{"formula": "orthorhombic Ni3Cu3Sn2", "sg": "Pmm2, No. 25", "case": "shear strain of +3% between the [010] and [001] directions", "xc": "r2SCAN+rVV10", "calculated band gap [eV]": 0.00}
{"formula": "orthorhombic BN", "sg": "Fmm2, No. 42", "case": "ε = +2% along [010], all other strain components zero", "xc": "vdW-DF-cx", "calculated band gap [eV]": 3.18, "measured": "unstrained BN (hexagonal, P63/mmc): band gap = 6.4 eV (approximate)"}
{"formula": "PbZnS2", "sg": "P3m1", "xc": "r2SCAN+rVV10", "calculated band gap [eV]": 0.95}
{"formula": "tetragonal Sc3Al2N5", "sg": "I4/mmm, No. 139", "xc": "PBE", "remark": "doubtful: the gap is so narrow that the bands may be crossed or inverted", "calculated band gap [eV]": 0.14}
{"formula": "monoclinic PdSeS", "sg": "P2_1/c, No. 14", "case": "shear strain of +0.75% between the [010] and [100] directions", "xc": "AM05", "calculated band gap [eV]": 0.00, "measured": "unstrained PdSeS (alloy, Pbca): band gap = 0.65 eV"}
{"formula": "tetragonal BiTaO4", "sg": "I4_1/a, No. 88", "xc": "PBE", "calculated band gap [eV]": 3.45, "measured": "BiTaO4 (P-1): band gap = 3.06 eV (powder, UV-vis diffuse reflectance)"}
{"formula": "LaAgZnAs2", "sg": "P3m1", "case": "+5.4% shear strain between [1-100] and [0001]", "xc": "HSE06@PBE", "calculated band gap [eV]": 0.70}
{"formula": "LiH", "sg": "Fm-3m", "xc": "GW (G0W0 from PBE)", "calculated band gap [eV]": 4.85}
{"formula": "orthorhombic Cd3PbSe4", "sg": "Amm2, No. 38", "case": "cell parameters taken from Cd3PbS4", "xc": "AM05", "remark": "doubtful: a control may not isolate what it is meant to, or may not be quite as described", "calculated band gap [eV]": 0.00}
{"formula": "monoclinic Pt2PdRuGe2Si2", "sg": "Pm, No. 6", "xc": "PBEsol", "calculated band gap [eV]": 0.00}
{"formula": "monoclinic NbW3S5Se3", "sg": "Pm, No. 6", "xc": "LDA", "calculated band gap [eV]": 0.00}
{"formula": "monoclinic InGe2TaTe8", "sg": "Cm, No. 8", "case": "ε = +1.5% along [010], all other strain components zero", "xc": "rev-vdW-DF2", "calculated band gap [eV]": 0.00}